LDA run on ordered Cs0.25Rb0.75Cl0.5Br0.5 [I4/mmm] (remark: without LO-TO splitting) finished: highest-frequency Γ mode without LO–TO splitting = 140 cm-1
MACE-MPA-0 (machine-learned potential) run on PtPdNi2Ge4 [Pm], +2.4% biaxial strain parallel to (001) finished: E(ε) − E(0) = 8.452 meV per atom, average in-plane normal stress (+ tensile, − compressive) = 3.595 GPa
r2SCAN run on M'-type LuTaO4, +2% [010] uniaxial strain finished: mh* (harmonic average over directions) = 2.572 m0
PET-OMat-S (machine-learned potential) run on YBCO (YBa2Cu3O7) finished: average volume per atom = 13.7 Å³ per atom; vs experiment: volume 13.33 Å³/atom (diffraction)
PBEsol run on ScBN2 [P4/mmm] finished: bulk modulus B0 = 218 GPa
optB88-vdW run on CaLaC12 [P4/mmm] finished: electronic DOS in a window of about ±0.4 eV centered on the Fermi energy = 0.608 states/eV per atom
revPBE run on Li2CdSnS4 [Pmn2_1], +3% equibiaxial strain in (010), other strain components zero finished: calculated Eg = 1.98 eV; vs experiment: unstrained Li2CdSnS4 (orthorhombic, Pmn21): band gap 3.26 eV
PBE run on GaVO4 [Cmmm] finished: effective mass of electrons = 0.72 m0
LDA run on Pt finished: electronic DOS in a window of about ±0.2 eV centered on the Fermi energy = 1.884 states/eV per atom, ⟨vF⟩ = 4.110 10⁵ m/s, direction-averaged Drude plasma frequency = 8.444 eV, direction-averaged ρλ = 3.583 10⁻¹⁶ Ω m²; vs experiment: plasma energy 6.6 eV (300 K, infrared Drude fit)
PBE run on Sr2PbMoO6 [Fm-3m], at a pressure of 4.5 GPa (remark: doubtful: the gap is so narrow that the bands may be inverted) finished: mh* (harmonic average over directions) = 0.282 m0
Stillinger-Weber (force field) run on ordered Cd0.5Zn0.5Se [P3m1], ε = +1.5% along [0001], all other strain components zero finished: E(ε) − E(0) = 1.674 meV per atom, uniaxial normal stress (compression negative) = 1.434 GPa
PBEsol run on Mn2IrCoGe2 [P-6m2], +2% equibiaxial strain in (0001), other strain components zero finished: mean NN distance = 2.466 angstrom, shortest Mn–X distance (X in the first shell) = 2.511 angstrom, d_max from Mn to its first coordination shell = 2.781 angstrom
PET-MAD-S 1.6 (machine-learned potential) run on Nb2WMo2 [C2/m], +1.2% [010] uniaxial strain finished: average volume per atom = 16.7 Å³ per atom
PBEsol run on CoZnO3 [R-3], -0.5% uniaxial strain along [0001] finished: largest on-site spin moment = 0.656 μB, E(ε) − E(0) = 0.207 meV per atom, uniaxial normal stress (compression negative) = -0.913 GPa
PET-OMAD-S (machine-learned potential) run on LiBi [P4/mmm] finished: bulk modulus B0 = 38 GPa
rev-vdW-DF2 run on Si4C3Ge [P3m1], at a pressure of 3 GPa finished: ΔV/V = -4.004 %
PET-OMat-S (machine-learned potential) run on Ga2AlSb3 [Cc] finished: average volume per atom = 30.1 Å³ per atom
AM05 run on GaSe, nanosheet, strained -1.2% along both in-plane axes (remark: without LO-TO splitting) finished: highest-frequency Γ mode without LO–TO splitting = 311 cm-1
r2SCAN run on ordered Zr0.5Ti0.5N [P4/mmm], +0.75% biaxial strain parallel to (100) finished: average volume per atom = 11.0 Å³ per atom
PBE run on ZnCr2Se4 [Fd-3m], -2.4% uniaxial strain along [111] finished: lattice parameter a = 10.55 angstrom, crystallographic density Dx = 5.487 g cm⁻³, mean NN distance = 2.488 angstrom, shortest Cr–X distance (X in the first shell) = 2.532 angstrom, d_max from Cr to its first coordination shell = 2.539 angstrom, mean lateral strain ε_lat = 0.700 %; vs experiment: unstrained ZnCr2Se4 (cubic, Fd-3m): a = 10.443 Å; unstrained ZnCr2Se4 (spinel, Fd-3m): density 5.49 g/cm³ (pycnometric)
PET-MAD-S 1.6 (machine-learned potential) run on In3AlN2Sb2 [Pmm2], -1.6% uniaxial strain along [010] finished: average volume per atom = 22.0 Å³ per atom
PET-OMat-S (machine-learned potential) run on PbCdSTe [P4/mmm] finished: average volume per atom = 28.8 Å³ per atom
WC run on TiNb [Pm-3m] finished: average volume per atom = 16.8 Å³ per atom
SevenNet-l3i5+D3(BJ) (machine-learned potential) run on ordered HfS1.75Se0.25 [P3m1] finished: softest optical mode frequency at q = 0 (negative if unstable) = 17.07 cm-1